formula & symmetry & system & functional & remark & result & observed \\
\hline
Au$_3$Cu$_5$ & Cmmm & - & optPBE-vdW & - & density of states N(E) averaged over approximately E$_F$ ± 0.4 eV 0.275 states/eV per atom & - \\
InBi & P4/nmm & S dopant on a Bi site, 1 in 16 & LDA & - & density of states N(E) averaged over approximately E$_F$ ± 0.4 eV 0.353 states/eV per atom & - \\
ScCu3Ag2 & R3m & - & PBEsol & - & density of states N(E) averaged over approximately E$_F$ ± 0.4 eV 0.541 states/eV per atom & - \\
InB$_4$Sb$_5$ & Cm & - & HISS & - & density of states N(E) averaged over approximately E$_F$ ± 0.4 eV 0.070 states/eV per atom & - \\
CsCl-type TiRu & - & Na dopant on a Ti site, 3.7% Na & r2SCAN & - & density of states N(E) averaged over approximately E$_F$ ± 0.4 eV 0.262 states/eV per atom & - \\
angelellite (Fe4As2O11) & P-1 & - & PBEsol & not the ground state & density of states N(E) averaged over approximately E$_F$ ± 0.4 eV 0.504 states/eV per atom; spin polarization near the Fermi level -46.16 %; maximum local spin moment 3.910 μ_B & ordered moment = 4.37 μB (for Fe, neutron powder diffraction) \\
Ag$_2$Cu$_2$Al & P3m1 & Au dopant on a Cu site (site 4 of 4), 25% Au & PBEsol & - & density of states N(E) averaged over approximately E$_F$ ± 0.4 eV 0.290 states/eV per atom & - \\
PtNi$_5$Al$_6$ & Cmmm & - & PBEsol & - & density of states N(E) averaged over approximately E$_F$ ± 0.4 eV 0.429 states/eV per atom & - \\
AlB2-type MoB$_2$ & - & Nb dopant on a Mo site, 12.5% Nb & BEEF-vdW & - & density of states N(E) averaged over approximately E$_F$ ± 0.4 eV 0.493 states/eV per atom & - \\
Hf$_3$Co$_2$Cu & P4/mmm & Pd dopant on a Cu site, 1 in 4 & r2SCAN & - & density of states N(E) averaged over approximately E$_F$ ± 0.4 eV 0.610 states/eV per atom; spin polarization near the Fermi level 26.16 %; total magnetic moment per cell 7.093 μ_B; maximum local spin moment 1.504 μ_B & - \\
La$_2$Zn$_4$InGa$_3$ & P$\bar{4}$m2 & neutral Zn self-interstitial, 30-atom cell & BEEF-vdW & - & density of states N(E) averaged over approximately E$_F$ ± 0.4 eV 0.296 states/eV per atom & - \\
NiP$_2$ & Pnnm & - & HSE12 & - & density of states N(E) averaged over approximately E$_F$ ± 0.4 eV 0.106 states/eV per atom & - \\
Zr$_2$S & P6$_3$/mmc & neutral Zr vacancy, 24-atom cell & HSE06 & - & density of states N(E) averaged over approximately E$_F$ ± 0.4 eV 0.387 states/eV per atom & - \\
La$_4$AgZn$_3$ & P4/mmm & - & r2SCAN+D3(BJ)-ATM+SOC & - & density of states N(E) averaged over approximately E$_F$ ± 0.4 eV 0.923 states/eV per atom & - \\
MgZr$_3$N & Cmcm & Ti dopant on a Zr site (15-fold site), 1 in 18 & r2SCAN+D3(BJ)-ATM & - & density of states N(E) averaged over approximately E$_F$ ± 0.4 eV 0.609 states/eV per atom & - \\
NbRu$_2$Al & Fm$\bar{3}$m & - & SG4 & - & density of states N(E) averaged over approximately E$_F$ ± 0.4 eV 0.124 states/eV per atom & - \\
ZrRh$_5$P & P4/mmm & neutral H interstitial defect, 28-atom cell & HSE06 & - & density of states N(E) averaged over approximately E$_F$ ± 0.4 eV 0.467 states/eV per atom & - \\
Pt$_5$AlSn & P4/mmm & - & WC & - & density of states N(E) averaged over approximately E$_F$ ± 0.4 eV 0.522 states/eV per atom & - \\
Mg4La2PtCu & Amm2 & Mn substituting for Cu, 1 in 4 & HSE06 & - & density of states N(E) averaged over approximately E$_F$ ± 0.4 eV 0.469 states/eV per atom & - \\
CuAl2-type FeGe$_2$ & - & Sn dopant on a Ge site, 1 in 16 & r2SCAN & - & density of states N(E) averaged over approximately E$_F$ ± 0.4 eV 0.397 states/eV per atom; spin polarization near the Fermi level -5.58 %; total magnetic moment per cell 14.53 μ_B; maximum local spin moment 2.161 μ_B & - \\
Ca$_2$Ag$_5$Zn$_5$ & Pmmm & neutral Ca-on-Ag antisite defect (next to 5 Ag, 3 Ca and 4 Zn), 24-atom cell & PBEsol & - & density of states N(E) averaged over approximately E$_F$ ± 0.4 eV 0.425 states/eV per atom & - \\
NbZn$_2$Ga & P4/mmm & neutral Ga-on-Nb antisite defect, 32-atom cell & PBEsol & - & density of states N(E) averaged over approximately E$_F$ ± 0.4 eV 0.246 states/eV per atom & - \\
Fe2Hf3Si4 & C2/m & neutral Fe vacancy, 36-atom cell & HISS & - & density of states N(E) averaged over approximately E$_F$ ± 0.4 eV 0.287 states/eV per atom & - \\
LaNiBi & P6$_3$/mmc & - & rMS-RPBEl & - & density of states N(E) averaged over approximately E$_F$ ± 0.4 eV 0.552 states/eV per atom & - \\